When Tl2ClI (Amm2, orthorhombic) (ε_[100] = -4.5%, uniaxial) is calculated with LDA, the energy relative to the unstrained cell is 2.966 meV/atom and the uniaxial stress, positive in tension is -0.664 GPa.

When Pb2ZrTiO6 (Pmm2) (+4.5% biaxial strain in the (001) plane, other dimensions held) is calculated with SevenNet-0 (machine-learned potential) (remark: doubtful: the cells may differ in a second way, such as a distortion that only some of them made, so their differences needn't come from the stated change), the energy relative to the unstrained cell is 40.23 meV/atom.

When Hf3Ge3N8 (R-3m, rhombohedral) is calculated with PBE, the volume is 12.0 Å³ per atom.

We ran PBEsol on Mg2AgCd (Fm-3m, cubic) (ε_[111] = +1%, uniaxial) and found that its lattice constant a is 6.719 Å, its density is 5.888 g/cm³, its mean distance to the nearest neighbour is 2.901 Å, its shortest distance from Cd to its first shell of neighbours is 2.903 Å, its longest distance from Cd to its first shell of neighbours is 2.929 Å and its mean transverse strain is -0.182 %.

When B4N3P (Cm, monoclinic) (biaxially strained by +1.5% in the (001) plane) is calculated with PBEsol (remark: without LO-TO splitting), the top optical phonon is 1063 cm⁻¹.

We ran GFN1-xTB (tight binding) on Ag4Br3Cl (Pm-3m) and found that its mean electron mass is 0.65 electron masses.

When Cs6OBr4 (R-3c, rhombohedral) is calculated with PBEsol, the volume is 41.4 Å³ per atom.

We ran r²SCAN on KLi2BN2 (I4/mmm, tetragonal) and found that its mean electron mass is 0.49 electron masses.

We ran PBEsol on W4C3 (R-3m, rhombohedral) and found that its volume is 11.2 Å³ per atom.

We ran PBE on MnFeCoPd (Amm2, orthorhombic) (biaxially strained by +3% in the (001) plane) and found that its calculated band gap is 0.00 eV.

When WMoS4 (P-6m2, hexagonal) (ε_[0001] = +0.5%, uniaxial) is calculated with r2SCAN+D3(BJ), the mean transverse strain is -0.015 %.

We ran PBE on tetragonal caesium lead triiodide and found that its volume is 50.9 Å³ per atom. Experiment gives CsPbI3 (Pnma) a volume of 44.39 Å³/atom (293 K, diffraction).

We ran PBE on HfFe4Si2 (P42/mnm, tetragonal) and found that its net moment is 0.49 μB per atom.

When Ga2AlSb3 (Imm2, orthorhombic) (ε_[100] = +2%, uniaxial) is calculated with MACE-MPA-0 (machine-learned potential), the energy relative to the unstrained cell is 2.507 meV/atom and the uniaxial stress, positive in tension is 1.338 GPa.

When InCu3O2 (P2, monoclinic) (biaxially strained by +3.6% in the (001) plane) is calculated with LDA, the calculated band gap is 0.00 eV.

We ran LDA on Ti3Nb2N5 (R-3m, rhombohedral) (+3.6% shear deformation between [11-20] and [0001]) and found that its density of states within about 0.2 eV of the Fermi level is 0.415 states/eV per atom, its energy relative to the unstrained cell is 9.466 meV/atom and its shear stress is 8.738 GPa.

We ran r²SCAN on CdAlTlTe4 (I-4, tetragonal) (at the lattice parameters of CdAlInTe4) and found that its hole mass (harmonic mean over directions) is 0.297 m_e.

When RuCo2Cu (Imm2, orthorhombic) is calculated with LDA, the density of states within about 0.2 eV of the Fermi level is 1.413 states/eV per atom, the mean Fermi velocity is 1.961 10⁵ m/s, the spin polarisation near the Fermi level is -12.43 % and the largest spin moment on one atom is 1.175 μB.

When MgZn5O6 (C222, orthorhombic) (ε_[001] = +1.5%, uniaxial) is calculated with r2SCAN+rVV10, the mean electron mass is 0.22 electron masses.

When Mg6WTeO12 (R-3) (on the lattice of Mg6TeSeO12) is calculated with r²SCAN, the mean distance to the nearest neighbour is 1.935 Å and the mean distance from the W site to its 6 nearest neighbours is 1.918 Å.

When Cd3ZnS4 (P-43m) is calculated with PBEsol (remark: doubtful), the mean electronic relative permittivity is 6.363.

When Pb2AsI (Amm2) (at 1 GPa) is calculated with rev-vdW-DF2, the longest distance from Pb to its first shell of neighbours is 3.304 Å and the change in volume is -3.553 %.

We ran PBEsol on LuVIn (Fmm2) (-1.5% biaxial strain in the (010) plane) and found that its density of states within about 0.4 eV of the Fermi level is 0.700 states/eV per atom, its largest spin moment on one atom is 2.017 μB, its energy relative to the unstrained cell is 4.973 meV/atom and its mean in-plane stress, positive in tension is -2.728 GPa.

We ran HSE06 on ZrTiS3Se (P3m1, trigonal) (+1.8% shear deformation between [1-100] and [0001]) and found that its calculated smallest direct gap is 0.947 eV.